First-principles data

TASK gives a two-dimensional structure of GaIn₅TeSe₅ [Cm] (1-layer-thick film) a computed Eg of 2.39 eV.
PBEsol predicts that a (001)-oriented surface of Pd₄P [I4₁/a] (5.6 Å thick film) has a computed Eg of 0.00 eV.
r2SCAN gives a (10-10)-oriented surface of CuPt₂Co [R-3m] (7.8 Å thick film) a computed Eg of 0.00 eV.
rev-vdW-DF2 gives BiAs2SbSe2Te4 [Pm] a computed Eg of 0.20 eV.
HSE06 gives the (100) surface of Cd5Se4Te [I-4] (19.5 Å film) a computed Eg of 1.36 eV. Measurements on CdSe0.8Te0.2 (alloy, P63mc) find a band gap of 1.56 eV (film, optical absorption).
r2SCAN+rVV10 predicts that a (010)-oriented surface of AlNi₂P [P2₁/c] (8.2 Å thick film) has a computed Eg of 0.00 eV.
HISS predicts that a (110)-oriented surface of Mo₂TaTi [P4mm] (11.1 Å thick film) has a computed Eg of 0.00 eV.
HSE06 gives a (010)-oriented surface of ordered Hg₀.₂Zn₀.₈S₀.₄Te₀.₆ [Cm] (4.1 Å thick film) a computed Eg of 3.11 eV.